Compound	Symmetry	System	experiment	Method	Remark	Result
RbK₂NaI₄	P2/m	-	-	LDA	-	orientationally averaged effective hole mass (harmonic average) 0.813 m_0
MgAs₂O₆	C2/m	-	-	LDA	-	atomic volume 11.9 Å^3/atom
MnFe₂In₃	Cmmm	-	-	LDA	-	total magnetic moment per atom 0.00 μB per atom
anatase hafnia	-	-	-	optB88-vdW	-	min. optical phonon freq. at Γ (imag. as negative) 114.5 1/cm
Ga₄AsPSb₂	I4̄	-	-	HSE06	-	atomic volume 25.0 Å^3/atom
Ta₂SiC	Immm	-	-	r2SCAN+SOC	-	atomic volume 14.6 Å^3/atom
Zn3Cd2S2Te3	Cm	-	-	Stillinger-Weber (force field)	-	polycrystalline shear wave velocity 2.291 km s⁻¹; Debye temperature ΘD from the average sound velocity 255.0 K
TiSSe	P3m1	-	-	rVV10	-	density of states N(E) averaged over approximately EF ± 0.4 eV 0.531 states/eV per atom
Ga₂Al₂N₃Sb	Cm	-	-	SOGGA	-	density of states N(E) averaged over approximately EF ± 0.2 eV 0.193 states/eV per atom
TaNbSi3C5	P3m1	-	-	HSE06	-	atomic volume 11.8 Å^3/atom
BaLa2Ag	P4mm	-	-	PBEsol	without LO-TO splitting	maximum zone-center phonon frequency (no LO-TO splitting) 104 1/cm
Ga₃AlSbAs₃	Amm2	-	-	PBEsol	-	heat of formation -0.27 eV atom⁻¹
WC-type HfS	P-6m2	-1.2% biaxial strain in the (11-20) plane	-	BLYP	-	density of states N(E) averaged over approximately EF ± 0.2 eV 0.077 states/eV per atom; strain energy per atom 3.989 meV/atom; mean in-plane normal stress in the tension-positive convention -3.018 GPa
Cd2MgSeTe2	Imm2	-	-	optB88-vdW	-	theoretical band-gap energy 0.83 eV
Ta₂C (tantalum hemicarbide)	P3̄1m	-	Ta2C (P-3m1): volume 13.77 Å³/atom (293 K, diffraction)	SG4	-	atomic volume 13.6 Å^3/atom
TaMnIrAl	F4̄3m	-	-	HSE06	-	atomic volume 14.0 Å^3/atom
PbSe (lead(II) selenide)	I4/mmm	-	PbSe (Fm-3m): volume 28.45 Å³/atom (120 K, diffraction)	r2SCAN+rVV10	-	atomic volume 29.0 Å^3/atom
GeSi₃O₈	C2/m	-	-	PBEsol	-	theoretical band-gap energy 3.85 eV
ZnBiI	Cmcm	-0.8% uniaxial strain along [001]	-	PBEsol0	doubtful	theoretical band-gap energy 1.15 eV
L10 VIr	-	+1% biaxial strain in the (100) plane, other dimensions held	-	r2SCAN	-	min. optical phonon freq. at Γ (imag. as negative) 164.6 1/cm
AgCd2GaSe2S2	Fmm2	-	-	PBEsol	-	Hill shear modulus 17.99 GPa; VRH-averaged elastic modulus E 49.09 GPa; highest Γ-point phonon frequency of the simulation cell 317.6 1/cm; AgCd₂GaS₄–AgCd₂GaSe₄ mixing energy (I4̄2m endmembers as reference) 5.463 meV/atom; νH 0.364; longitudinal sound velocity vl (polycrystalline) 3.984 km s⁻¹
CrCo₂Ni₂	C2/m	-	-	PBEsol	doubtful	CrCo₄–CrNi₄ mixing energy (I4/m endmembers as reference) 12.94 meV/atom; νH 0.273; longitudinal sound velocity vl (polycrystalline) 6.682 km s⁻¹; polycrystalline shear wave velocity 3.733 km s⁻¹; Debye temperature ΘD from the average sound velocity 566.8 K
Ta4CuNi2	Cmmm	-	-	HSE06	-	longitudinal sound velocity vl (polycrystalline) 4.978 km s⁻¹; polycrystalline shear wave velocity 2.754 km s⁻¹; Debye temperature ΘD from the average sound velocity 372.1 K
Mn₂STe	Pmn2₁	at 1.5 GPa	-	MS1	-	largest single-site spin moment (m_max) 4.496 μ_B